Computed values

ZnCd3Hg6S4Te6 (Pm) by SG4 -> energy of mixing from Cd2Hg3S2Te3 and Zn2Hg3S2Te3 in the R3m structure -8.183 meV/atom
SrCa3Pd4P4 (strontium calcium palladium phosphide) (Pmm2) by MACE-MPA-0 (machine-learned potential) -> formation energy -1.02 eV/atom
ordered AlP0.8Sb0.2(100) (I-4), 13.3 Å film by HSE06 hybrid DFT -> mean distance to the nearest neighbour 2.371 Å, distance between the film's outermost nuclei 12.37 Å, shortest distance between two atoms 2.293 Å
Y8Te (yttrium telluride) (P-62m), Te_i^{×} center, 27-atom cell, Y-rich by PET-OMat-S (machine-learned potential) -> formation energy 1.80 eV
D88 Ti5Si3, C_Si center, 5.56% C by r2SCAN meta-GGA -> lattice constant a 7.405 Å, lattice constant c 5.094 Å, mean distance from the doped site to its 11 nearest neighbours 2.639 Å, change in volume per atom -1.521 %
K4AuCuAsP (Cm) by r2SCAN meta-GGA -> electron effective mass 0.37 m_e
Ga2SiSe (I-42d) by DFT (PBEsol) -> volume 23.3 Å³/atom
Sc2CdSnO6 (scandium cadmium tin oxide) (R3), Zr_Sc center (site 2 of 2), 1 in 8 by r2SCAN meta-GGA -> lattice constant a 5.449 Å, lattice constant c 14.55 Å, mean distance from the doped site to its 6 nearest neighbours 2.123 Å, change in volume per atom 1.388 %
AgIn2SbTe2 (Cmc21) by DFT (PBEsol) -> bulk modulus 39 GPa
CaMnRhP2 (calcium manganese rhodium phosphide) (I-4m2), (100) surface plane, 3.9 Å film by DFT (PBEsol) -> theoretical band gap 0.00 eV
CaFe2SiP (I4mm) by DFT (PBEsol) -> lowest optical phonon at the zone centre (negative if imaginary) 208.5 cm⁻¹
ordered ZnSe0.25Te0.75 (P-43m), Te_Se^{×} center, 32-atom cell by RS-DDH -> theoretical widest gap near the Fermi level 2.080 eV, theoretical gap between filled and empty levels 2.080 eV
MgCdCu2O4 (magnesium cadmium copper oxide) (Cmmm) by PBEsol+DMFT -> largest lasting moment of a d shell in the paramagnet 0.930 μB, largest instantaneous moment of a d shell 0.966 μB
Ni-Zn-Al compound Ni4ZnAl (C2/m), (100) surface plane, 7.6 Å film by PBEsol+DMFT -> largest lasting moment of a d shell in the paramagnet 0.220 μB, largest instantaneous moment of a d shell 0.997 μB, mass enhancement of the quasiparticles 1.782
MgZn6Se7 (R3m), neutral Se vacancy (site 7 of 7), 42-atom cell by HSE06 hybrid DFT -> theoretical widest gap near the Fermi level 2.425 eV, theoretical gap between filled and empty levels 2.425 eV
Ca2AlGeAs (P21/m) by DFT (PBEsol) (remark: without LO-TO splitting) -> highest zone-center phonon 342 cm-1
MnCo3Se4 (manganese cobalt selenide) (P-43m), Mn_Co^{×} center, 32-atom cell, from the pure elements by r2SCAN meta-GGA -> formation energy -1.12 eV
CaCoNiGe2 (calcium cobalt nickel germanide) (I-4m2), (100) surface plane, 7.9 Å film by PBEsol+DMFT -> theoretical band gap 0.00 eV
La4Al3GaO12 (P-1) by MACE-MPA-0 (machine-learned potential) (remark: doubtful: the cell and its end members may not have kept one structure) -> energy of mixing from LaGaO3 and LaAlO3 in the Pnma structure 5.473 meV/atom
Ga4AlN2As3(11-20) (R3m), 7.3 Å film by BEEF-vdW (remark: doubtful: it includes the strain energy of another functional's geometry) -> surface energy 0.04 J/m2
spinel GeCu2O4 (I41/amd) by PBEsol+U -> largest spin moment on one atom 0.686 μB [experiment: ordered moment = 0.89 μB (for Cu, roughly, at 2 K, by neutron diffraction, on a powder)]
Ga5P2As2Sb (C2), In_Ga center (next to 2 As and 2 P), 1 in 15 by HSE06 hybrid DFT -> theoretical widest gap near the Fermi level 1.579 eV, theoretical gap between filled and empty levels 1.579 eV
Ag3Cu2Al (P3m1), neutral Cu vacancy (site 1 of 2), 24-atom cell, from the pure elements by GAM (remark: doubtful: it includes the strain energy of another functional's geometry) -> formation energy 1.18 eV
Be2SnGeAs4 (I-4), Si_Ge center, 1 in 4 by HISS -> theoretical widest gap near the Fermi level 1.684 eV, theoretical gap between filled and empty levels 1.684 eV